Simulation summary

r2SCAN meta-GGA predicts that K2Cd(O2)(SeO4)2 (P-1, triclinic) has a volume of 16.1 Å³ per atom. r2SCAN meta-GGA predicts that Y12Ni5Bi (Immm, orthorhombic) has a volume of 25.2 Å³ per atom. r2SCAN+U+rVV10 gives CuNi2Br6 (P-1, triclinic) a volume of 24.0 Å³ per atom. r2SCAN+U gives Ni2Mn3Nb(PO4)6 (P1, triclinic) a volume of 12.1 Å³ per atom. r2SCAN meta-GGA predicts that MnPtCu2 (P4/mmm) has a volume of 13.3 Å³ per atom. r2SCAN meta-GGA gives Rh2GaAs (P21/c) a volume of 15.3 Å³ per atom. r2SCAN meta-GGA predicts that Sc2Nb4In3C3 (C2/c, monoclinic) has a volume of 16.5 Å³ per atom. r2SCAN meta-GGA predicts that CaLa2Ru6P6 (Immm) has a volume of 17.4 Å³ per atom. r2SCAN+rVV10 gives La4SnAs2 (I-42d, tetragonal) a volume of 29.7 Å³ per atom. r2SCAN meta-GGA gives MnCu6Au2 (C2/m, monoclinic) a volume of 13.3 Å³ per atom. r2SCAN meta-GGA gives MgGaF5 (P212121, orthorhombic) a volume of 11.2 Å³ per atom. r2SCAN meta-GGA gives CaNi2Al5 (Immm, orthorhombic) a volume of 16.6 Å³ per atom. r2SCAN meta-GGA gives AgAu3In (P21/m) a volume of 18.2 Å³ per atom. r2SCAN+rVV10 gives VTeSe4 (C2/m, monoclinic) a volume of 24.7 Å³ per atom. r2SCAN+rVV10 gives La4Y3ScSe8 (R-3m) a volume of 25.3 Å³ per atom. r2SCAN+rVV10 gives KBaAg2Te4 (I4mm, tetragonal) a volume of 30.7 Å³ per atom. r2SCAN meta-GGA predicts that Au8Zn2Al (C2/m, monoclinic) has a volume of 16.9 Å³ per atom. r2SCAN meta-GGA gives Ca2AuP2 (C2/m, monoclinic) a volume of 21.8 Å³ per atom. r2SCAN+rVV10 gives C20H19N (P-1, triclinic) a volume of 8.8 Å³ per atom. Measurements on CsBSe3 (P21/c) find a volume of 28.56 Å³/atom (diffraction). r2SCAN+rVV10 predicts that CsBSe3 (P21/c, monoclinic) has a volume of 28.2 Å³ per atom. r2SCAN+rVV10 predicts that PCl5 (C2/m) has a volume of 24.8 Å³ per atom. r2SCAN meta-GGA gives TlAgAu2F8 (I-4, tetragonal) a volume of 15.5 Å³ per atom. r2SCAN meta-GGA gives Sc3Ir2PdAl3 (P-62m, hexagonal) a volume of 17.2 Å³ per atom. r2SCAN meta-GGA gives V6AuGe (Pm-3, cubic) a volume of 14.2 Å³ per atom.